Calculations on the (010) surface of In3Al2NP4 in Cm (7.8 Å film) with r2SCAN+rVV10 yield an ionization potential of 5.70 eV.
With r2SCAN+D3(BJ), we obtain for an atomically thin sheet of WSSe in Pnnm (1L) a cleavage energy of 0.45 J/m².
With PBEsol, we obtain for Cd4ZnTe5 in Cm a calculated widest gap near the Fermi level of 0.711 eV and a calculated gap between filled and empty levels of 0.711 eV. As measured, Cd4ZnTe5 (alloy, F-43m) has a band gap of 1.57 eV (300 K, optical transmission cut-on).
Calculations on Na3BaCa2Sb2Bi in Amm2 with HSE06 yield a mean distance from Ca to its 15 nearest neighbours of 3.788 Å.
Calculations on a neutral Se monovacancy (V_Se) (site 1 of 3) in HfZrSe3Te in P-3m1 (calculated in a cell of 36 atoms) with r2SCAN+D3(BJ) yield a mean outward shift of the defect site's first shell of neighbours of 0.356 Å and a largest shift of a host atom of 0.379 Å.
With HSE06, we obtain for the (11-20) surface plane of LiCrSe2 in R-3m (t_film = 7.3 Å) an ionization potential of 5.44 eV.
With vdW-DF-cx, we obtain for the (100) surface plane of PbSnS2 in Pmmn (t_film = 4.1 Å) an ionization potential of 4.87 eV.
Calculations on a Pd-on-As substitution (Pd_As) (6-fold site) in arsenic triselenide (As2Se3) in C2/m (on 1 of 12 sublattice sites) with RS-DDH yield a net spin moment of the cell of 0.997 μB and a largest spin moment on one atom of 0.334 μB.
Calculations on TiZnGa in P-6m2 with PET-OMat-S (machine-learned potential) yield a shear modulus (Hill average) of 74.65 GPa, a Young's modulus (Hill average) of 182.2 GPa, an elastic constant C11 of 214.6 GPa, an elastic constant C12 of 72.55 GPa, an elastic constant C13 of 62.82 GPa and an elastic constant C33 of 161.8 GPa.
Calculations on B2 TiRu in Pm-3m with HISS yield a density of states within about 0.4 eV of the Fermi level of 0.132 states/eV per atom.
With PBEsol, we obtain for Y3WO7 in C2221 a density of states within about 0.4 eV of the Fermi level of 0.269 states/eV per atom.
Calculations on Rb2ScSbTe4 in P2/m with HSE06 (remark: doubtful) yield a mean electron mass of 0.21 electron masses.
With r2SCAN, we obtain for Hf3ZrPd4Ge4 in Pm an elastic Debye temperature of 354.5 K.
Calculations on a neutral Cu monovacancy (V_Cu) in Ti2Rh9Cu in P4/mmm (calculated in a cell of 48 atoms) with r2SCAN yield a mean outward shift of the defect site's first shell of neighbours of -0.027 Å and a largest shift of a host atom of 0.038 Å.
Calculations on a N-on-C substitution (N_C) (next to 2 Ge and 2 Si) in Ge3Si7C2 in Cm (on 1 of 6 sublattice sites) with HSE06 yield a density of states within about 0.4 eV of the Fermi level of 0.075 states/eV per atom.
Calculations on the (010) surface plane of V5Si in Cmmm (t_film = 12.2 Å) with HSE06 yield a work function of 5.03 eV.
Calculations on MoRu3Al2 in P4/mmm with PBEsol yield a volume of 13.6 Å³ per atom.
Calculations on W substituting for Ru in RuN2 in Pnnm (1 in 8) with LDA (remark: doubtful: it includes the strain energy of another functional's geometry) yield a substitution energy of -0.66 eV.
Calculations on the (100) surface plane of Cs3Rb2I5 in C2/m (t_film = 15.3 Å) with LDA yield an electron affinity of 2.24 eV.
Calculations on a neutral F monovacancy (V_F) (site 2 of 2) in a sheet of ReOF2 (relative to the pure elements, supercell of 32 atoms) with r2SCAN (remark: doubtful) yield a defect formation energy of 3.93 eV.
With r2SCAN+D3(BJ)-ATM, we obtain for a Mo-on-Nb substitution (Mo_Nb) (site 2 of 4) in VNb4O12 in P1 (on 1 of 8 sublattice sites) a net spin moment of the cell of 3 μB and a largest spin moment on one atom of 1.399 μB.
Calculations on CaFeO2Cl in C2/m with HSE06 (remark: not the ground state) yield a calculated band gap of 2.88 eV.
With HSE06, we obtain for Hg5Zn2Se7 in P1 a calculated widest gap near the Fermi level of 0.537 eV and a calculated gap between filled and empty levels of 0.537 eV.
Calculations on Sn2SiGe3Se12 in P1 with PBEsol yield an energy of formation of -0.24 eV per atom.